Pr2(C2O4)(HPO3)2·4H2O (P-1, triclinic) / r2SCAN meta-GGA (remark: The zero-point shift is larger than 1.5 eV, far beyond any that we have tested, so it's doubtful; By 300 K the gap moves by over half of itself, which is too much for a theory of second order) / Fröhlich-model mass m* of valence-band holes 25 mₑ / Fröhlich-model mass m* of conduction electrons 16 mₑ
C7H9N2NaO6 (P-1, triclinic), positive charge carriers (holes) / r²SCAN+SOC (remark: The undoped crystal's own electrons and holes change the coefficient by 10 μV/K or more up to 10¹⁸ per cm³ at 900 K, and the second set's often at heavier doping and lower temperature too. Those values hang on the gap, and on giving electrons and holes the same relaxation time. r2SCAN usually makes a gap too narrow. HSE06 gives these bands a gap of 2.17 eV; The holes are so heavy that they may hop rather than move in bands, which the calculation assumes) / absolute Seebeck coefficient S(T = 600 K) at doping level N = 1e+18 cm⁻³ 744 uV/K / absolute Seebeck coefficient S(T = 600 K) at doping level N = 1e+19 cm⁻³ 545 uV/K / absolute Seebeck coefficient S(T = 600 K) at doping level N = 1e+20 cm⁻³ 346 uV/K / absolute Seebeck coefficient S(T = 600 K) at doping level N = 1e+21 cm⁻³ 141 uV/K
S1 Se1 W1 (P-3m1, trigonal), electron transport / HSE06+SOC / absolute Seebeck coefficient S(T = 300 K) at doping level N = 1e+18 cm⁻³ -488 uV/K / absolute Seebeck coefficient S(T = 300 K) at doping level N = 1e+19 cm⁻³ -291 uV/K / absolute Seebeck coefficient S(T = 300 K) at doping level N = 1e+20 cm⁻³ -108 uV/K / absolute Seebeck coefficient S(T = 300 K) at doping level N = 1e+21 cm⁻³ -33 uV/K
Ta2Ir2InSb (I-42d), at 300 K / r2SCAN meta-GGA / phononic part of the thermal conductivity 16 W/mK / lattice thermal conductivity κ_pure of isotopically pure material 16 W/mK / κ_lat (grain size 100 nm) 8.8 W/mK / phononic thermal diffusivity 8.1 mm²/s / heat capacity at constant volume (Cv) 2.00 MJ/(m³ K) / Cv-weighted anharmonic phonon linewidth as % of frequency 0.35
L12 Cu3Au (Pm-3m, cubic) / r2SCAN meta-GGA / dν/dP of the highest-wavenumber mode 3.5 cm-1/GPa / Grueneisen coefficient of the highest-lying vibrational mode 2.59 / minimum of −∂ln ωi/∂ln V over modes with ωi ≥ 50 cm-1 2.3 / bulk modulus 161 GPa [observed: bulk modulus 152 GPa]
La1 O2 S1 Sc1 (P4mm, tetragonal) / r2SCAN meta-GGA / conduction-band Fröhlich electron–phonon coupling constant 2.07 / e⁻ polaron binding energy 130 meV / electron-polaron mass m_pol 1.4 mₑ / valence-band Fröhlich constant 2.30 / polaronic binding energy of a hole 144 meV / hole polaron effective mass 2.0 mₑ
F3 In1 (R-3c, rhombohedral) / r2SCAN meta-GGA / energy above the convex hull 0.0 meV/atom / E_coh 4.06 eV per atom / density ρ 4.83 g/cm^3 [observed: cohesive energy 4.31 eV per atom (heats of formation), density 4.39 g/cm³ (hexagonal, 298 K)]
Cd1 Hg1 Se1 Te1 (R3m, rhombohedral) / r²SCAN+SOC (remark: The undoped crystal's own electrons and holes change the coefficient by 10 μV/K or more up to 10¹⁹ per cm³ at 300 K, up to 10¹⁹ at 600 K and up to 10²⁰ at 900 K, and the second set's often at heavier doping and lower temperature too. Those values, of which some even have their sign reversed, hang on the overlap, and on giving electrons and holes the same relaxation time. r2SCAN can close a real gap. HSE06 gives these bands a gap of 0.10 eV) / Seebeck coefficient S (undoped, DOS scattering, 300 K) -85 uV/K / Seebeck coefficient S (undoped, DOS scattering, 600 K) -78 uV/K / Seebeck coefficient S (undoped, DOS scattering, 900 K) -70 uV/K
As1 Ga1 In1 P1 (R3m, rhombohedral), at 600 K / r²SCAN+rVV10 / cubic-to-harmonic force ratio in percent at classical thermal displacements 23 / four-phonon share of heat-carrying phonon scattering in per cent 24 / percentage contribution of tunneling to thermal conductivity 1
Hg1 Se4 Si1 Tl2 (I-42m, tetragonal) / HSE06+SOC / intrinsic conductivity per unit relaxation time (σ/τ) at T = 600 K 0.00011 ×10¹⁸ per Ω m s / intrinsic conductivity per unit relaxation time (σ/τ) at T = 900 K 0.0071 ×10¹⁸ per Ω m s
Cs1 H1 S1 (I4/m, tetragonal) / r²SCAN+rVV10 / √⟨u²⟩ per Cartesian component for Cs at 0 K 0.050 Å / √⟨u²⟩ per Cartesian component for H at 0 K 0.163 Å / √⟨u²⟩ per Cartesian component for S at 0 K 0.069 Å
Ge1 Na2 O3 (Cmc21, orthorhombic), positive charge carriers (holes) / HSE06+SOC / absolute Seebeck coefficient S(T = 300 K) at doping level N = 1e+18 cm⁻³ 757 uV/K / absolute Seebeck coefficient S(T = 300 K) at doping level N = 1e+19 cm⁻³ 559 uV/K / absolute Seebeck coefficient S(T = 300 K) at doping level N = 1e+20 cm⁻³ 362 uV/K / absolute Seebeck coefficient S(T = 300 K) at doping level N = 1e+21 cm⁻³ 178 uV/K
Ga1 S6 Y3 (Cmc21, orthorhombic), positive charge carriers (holes) / HSE06+SOC / absolute Seebeck coefficient S(T = 900 K) at doping level N = 1e+18 cm⁻³ 758 uV/K / absolute Seebeck coefficient S(T = 900 K) at doping level N = 1e+19 cm⁻³ 560 uV/K / absolute Seebeck coefficient S(T = 900 K) at doping level N = 1e+20 cm⁻³ 364 uV/K / absolute Seebeck coefficient S(T = 900 K) at doping level N = 1e+21 cm⁻³ 185 uV/K
LaYCu2O2Se2 (P4mm) / r2SCAN meta-GGA / u_rms,∥c(O, 298 K) 0.096 Å / r.m.s. amplitude of thermal vibration of O transverse to the c-axis at T = 298 K 0.077 Å / u_rms,∥c(Se, 298 K) 0.099 Å / r.m.s. amplitude of thermal vibration of Se transverse to the c-axis at T = 298 K 0.102 Å
F6 Rb1 Sb1 (R-3, rhombohedral) / r2SCAN meta-GGA / conduction-band Fröhlich electron–phonon coupling constant 6.33 / mean polar LO phonon energy 28 meV
Se1 Sn1 (P21/m, monoclinic) / r2SCAN meta-GGA (remark: The slope is steeper than 3 meV/K, far beyond any that we have tested, so it's doubtful; By 300 K the gap moves by over half of itself, which is too much for a theory of second order) / mean optical dielectric constant 17.40 / average total dielectric constant (electronic + ionic) 52.3 / average polar phonon energy 21 meV / mean energy of the phonon modes ⟨Eph⟩ 13 meV [observed: Se1 Sn1 (Pnma): electronic permittivity 16 (single crystal, along c, 295 K, far-infrared reflectance); Se1 Sn1 (orthorhombic, distorted NaCl, Pnma): static permittivity 45]